Ba2O6SnTi (space group Amm2, No. 38), +2% uniaxial strain along [001], other dimensions held / SevenNet-l3i5+D3(BJ) (machine-learned potential) / E_strained − E_unstrained: 3.568 meV atom⁻¹ / uniaxial stress (+ tensile, − compressive): 4.022 GPa
CuFe2Se4 (space group Fd-3m, No. 227) / HSE03 / calculated E_gap: 0.00 eV
defect chalcopyrite In2Se4Zn, +2% biaxial strain in the (001) plane, other dimensions held / PET-OMAD-S (machine-learned potential) (remark: without LO-TO splitting) / highest Γ-point phonon frequency: 203 cm-1
BN (space group Fmm2, No. 42), +1.5% biaxial strain in the (010) plane, other dimensions held / GW (G0W0 from PBE) / calculated Eg^dir: 6.061 eV [lab value: BN (hexagonal (layered), P63/mmc): smallest direct gap 6.42 eV (film, 300 K, photocurrent excitation spectroscopy)]
PbSeSnTe (space group Pmn21, No. 31), at 3 GPa / B3LYP / calculated E_gap: 1.22 eV
beta-quartz GeO2 (space group P6222, No. 180), at 8 GPa / PBEsol (remark: doubtful) / harmonic average of the effective mass of holes over crystal directions: 2.598 m0
Ge3MnO9Sr (space group P-6c2, No. 188) / PBE+U / maximum atom-resolved spin moment: 3.070 Bohr magnetons
cinnabar-type HgO, +0.75% biaxial strain in the (0001) plane / PBE+D3(BJ) / a-axis lattice constant: 3.676 angstrom / unit cell dimension c: 8.764 angstrom / ρ_calc: 10.52 g/cm^3 / average nearest-neighbor distance ⟨dNN⟩: 2.070 angstrom / minimum first-shell distance around O: 2.070 angstrom / largest O–ligand distance in the first coordination shell: 2.070 angstrom [lab value: unstrained HgO (trigonal, P3121): a = 3.577, c = 8.681 Å, density 11.14 g/cm³]
Sc5AlN6 (space group P2/m), -3% uniaxial strain along [001], other dimensions held / MACE-MPA-0 (machine-learned potential) / E_strained − E_unstrained: 14.14 meV atom⁻¹ / uniaxial stress (+ tensile, − compressive): -13.92 GPa
GaLi2Mn3O8 (space group R-3m, No. 166), at 12 GPa / r2SCAN / a-axis lattice constant: 5.573 angstrom / unit cell dimension c: 14.02 angstrom / ρ_calc: 4.971 g/cm^3 / average nearest-neighbor distance ⟨dNN⟩: 1.876 angstrom / minimum first-shell distance around Ga: 1.950 angstrom / largest Ga–ligand distance in the first coordination shell: 1.950 angstrom
LaRu2Si2 (space group I4/mmm) / PBEsol / a-axis lattice constant: 4.199 angstrom / unit cell dimension c: 9.849 angstrom / ρ_calc: 7.597 g/cm^3 / average nearest-neighbor distance ⟨dNN⟩: 2.546 angstrom [lab value: a = 4.22, c = 9.951 Å (diffraction)]
InN / r2SCAN / G_Hill: 56.73 GPa / Young's modulus (Voigt–Reuss–Hill average): 149.4 GPa / elastic stiffness c11: 218.6 GPa / elastic stiffness c12: 105.0 GPa / elastic stiffness c13: 87.15 GPa / elastic stiffness c33: 225.3 GPa [lab value: C12 104 GPa (wurtzite, 300 K); InN (P63mc): C11 225 GPa (film, grazing-incidence inelastic x-ray scattering), C13 108 GPa (film, grazing-incidence inelastic x-ray scattering), C33 265 GPa (film, grazing-incidence inelastic x-ray scattering)]
GeSe, 2D sheet / PBE / calculated Eg^dir: 1.142 eV
BaS (space group P63/mmc, No. 194), +0.8% uniaxial strain along [1-100] / PBE / frequency of the lowest Γ-point optical mode (negative values denote imaginary frequencies): 45.83 cm-1
GeSc2Se2Te2 (space group C2, No. 5), C2 order / PBEsol / atomic volume: 25.5 Å³ per atom
Ag / PBE / elastic stiffness c44: 41.01 GPa / νH: 0.365 / polycrystalline longitudinal elastic wave velocity vl: 3.562 km/s / vt (polycrystal): 1.642 km/s / Debye temperature from elastic constants: 210.8 K [lab value: C44 45.4 GPa (cubic, 298 K), Poisson's ratio 0.38 (fcc), longitudinal speed of sound 3.646 km/s (298 K, quasi-isotropic), transverse speed of sound 1610 m/s (298 K), Debye temperature 215 K (fcc, 298 K)]
AlN2Sc (space group P3m1, No. 156), at 10 GPa / r2SCAN (remark: without LO-TO splitting) / highest Γ-point phonon frequency: 723 cm-1
O4SiTi (space group P2, No. 3), +0.75% uniaxial strain along [010] / PBE0 / calculated E_gap: 6.48 eV
HfO4Zr (space group Pc, No. 7), at 16 GPa / PBEsol / atomic volume: 10.4 Å³ per atom
WO3 (space group P4/nmm), +2% uniaxial strain along [110] / PBEsol / frequency of the lowest Γ-point optical mode (negative values denote imaginary frequencies): -293.3 cm-1
Mo4Si10V (space group I4/mmm, No. 139) / PBEsol / a-axis lattice constant: 3.173 angstrom / unit cell dimension c: 39.06 angstrom / ρ_calc: 6.045 g/cm^3 / average nearest-neighbor distance ⟨dNN⟩: 2.566 angstrom / minimum first-shell distance around V: 2.553 angstrom / largest V–ligand distance in the first coordination shell: 2.563 angstrom
GeNi2Pt2Si3 (space group Pm, No. 6), +1.6% biaxial strain in the (001) plane / SevenNet-0 (machine-learned potential) / E_strained − E_unstrained: 3.522 meV atom⁻¹ / average of the two in-plane principal stresses (tension taken as positive): 2.489 GPa
L11 NiCu (space group R-3m), -2.4% uniaxial strain along [1-100] / LDA / calculated E_gap: 0.00 eV
AsGaInN (space group Pmm2, No. 25) / PET-OMat-S (machine-learned potential) (remark: without LO-TO splitting) / highest Γ-point phonon frequency: 424 cm-1
Al4NPSb2 (space group R3m, No. 160) / optB88-vdW / atomic volume: 22.5 Å³ per atom
AgO4Re (space group I41/a, No. 88) / r2SCAN / formation enthalpy: -1.41 eV/atom [lab value: formation enthalpy -176 kcal/mol (298 K)]
C2TaTi3 (space group P63/mmc, No. 194) / r2SCAN / ρ_calc: 7.419 g/cm^3 / average nearest-neighbor distance ⟨dNN⟩: 2.257 angstrom / a-axis lattice constant: 3.028 angstrom / unit cell dimension c: 19.65 angstrom / mean Ta-site bond distance (CN = 6): 3.028 angstrom
Zn2SSe (space group P3m1), -0.75% uniaxial strain along [0001] / TASK / calculated E_gap: 3.23 eV
W3Ag (space group P2/m) / PBEsol / formation enthalpy: 0.46 eV/atom
MgSe2Zn (space group R-3m, No. 166) / PET-MAD-S 1.6 (machine-learned potential) (remark: without LO-TO splitting) / highest Γ-point phonon frequency: 275 cm-1
CdMgO3Zn (space group Cm, No. 8) / PBEsol / minimum first-shell distance around Mg: 1.964 angstrom / largest Mg–ligand distance in the first coordination shell: 1.976 angstrom
hexagonal Sb2Te, -0.5% biaxial strain in the (0001) plane / PBE+D3(BJ) (remark: doubtful) / density of states within about 0.2 eV of the Fermi energy: 0.090 states/eV per atom